We ran PET-OMat-S (machine-learned potential) on W5Nb3 (R32) and found that its stiffness matrix element C44 is 100.3 GPa, its ν_VRH is 0.362, its longitudinal sound velocity vl (polycrystalline) is 4.752 km/s, its transverse sound velocity vt of the polycrystalline aggregate is 2.210 km/s and its ΘD (elastic) is 286.7 K.
We ran DFT-r2SCAN on CsCl-type AlRu (ε_biax = -1% in the (001) plane) and found that its electronic density of states near the Fermi level (within about 0.2 eV) is 0.732 states/eV per atom, its ⟨vF⟩ is 5.925 10⁵ m/s, its Drude plasma energy ħω_p averaged over directions is 8.120 eV, its bare in-plane plasma frequency ωp,ab is 8.105 eV, its Drude plasma energy ħω_p along the c axis is 8.150 eV and its ⟨ρλ⟩ (orientational average) is 5.518 10⁻¹⁶ Ω m².
When rock-salt ZrN (uniaxial strain ε = +1.5% along [110]) is calculated with DFT-PBEsol, the electronic density of states near the Fermi level (within about 0.2 eV) is 0.328 states/eV per atom, the ⟨vF⟩ is 10.21 10⁵ m/s, the Drude plasma energy ħω_p averaged over directions is 8.806 eV, the ⟨ρλ⟩ (orientational average) is 6.669 10⁻¹⁶ Ω m², the E(ε) − E(0) is 2.543 meV/atom and the tension-positive uniaxial stress is 4.849 GPa. In experiments on ZrN (Fm-3m), the plasma energy is 7.35 eV (film, 295 K, Drude-Lorentz fit to published optical spectra).
When cubic Ti-Nb-Mo-Ru compound TiNbMoRu (F-43m) is calculated with SevenNet-0 (machine-learned potential), the B0 is 214 GPa.
When TiNb3H8 (Pm-3m) is calculated with DFT (LDA) (remark: doubtful: it includes the strain energy of another functional's geometry), the mixing enthalpy with respect to Fm-3m TiH2 and Fm-3m NbH2 is -2.244 meV/atom.
When trigonal beryllium hydride (BeH2) (P3_121) is calculated with DFT (LDA), the effective mass of electrons is 0.94 m₀.
When wurtzite CdTe (P63mc) is calculated with DFT-r2SCAN, the directionally averaged hole effective mass (harmonic mean) is 0.251 m₀. Experimentally, CdTe (F-43m) has a hole mass of 0.72 m_e.
When trigonal In-Au-Pd-Cu compound InAuPdCu (P3m1) is calculated with DFT (LDA), the electronic density of states near the Fermi level (within about 0.2 eV) is 0.327 states/eV per atom and the ⟨vF⟩ is 8.148 10⁵ m/s.
When anatase HfO2 (I41/amd) is calculated with PET-OMat-S+D3(BJ) (machine-learned potential), the cell volume per atom is 14.0 Å³/atom. In experiments on HfO2 (P21/c), the volume is 11.53 Å³/atom (diffraction).
When CdPbSnSe3 (P3m1) is calculated with DFT-PBEsol, the lowest zone-center optical phonon frequency (negative if imaginary) is 55.37 cm^-1.
When NaLi3Cl4 (Pm-3m) is calculated with PBE+D4, the cell volume per atom is 18.4 Å³/atom.
We ran DFT-PBEsol on body-centered cubic K and found that its ρ(300 K) is 5.9 μΩ·cm. In the lab, it shows a resistivity of 6.15 μΩ cm (DC).
We ran DFT (LDA) on tetragonal Ag2YB2C (I4/mmm) and found that its electronic density of states near the Fermi level (within about 0.2 eV) is 0.245 states/eV per atom.
We ran DFT-PBEsol on wurtzite ZnO and found that its crystal density is 5.697 g/cm3, its mean nearest-neighbor separation is 1.973 angstrom, its cell length a is 3.238 angstrom, its length of lattice vector c is 5.226 angstrom and its minimum pair distance r_min around Zn sites is 1.973 angstrom. Experimentally, it has a density of 5.67 g/cm³ (298 K) and a = 3.25, c = 5.21 Å (wurtzite, 300 K).
When cubic ordered CsI0.25Cl0.75 (Im-3m) is calculated with DFT-PBE, the cell volume per atom is 38.8 Å³/atom.
When trigonal tantalum silicide (Ta2Si) (P-3m1) is calculated with DFT-PBEsol, the ρ(300 K) is 27.0 μΩ·cm. Experiment gives Ta2Si (I4/mcm) a resistivity of 124 μΩ cm (293 K).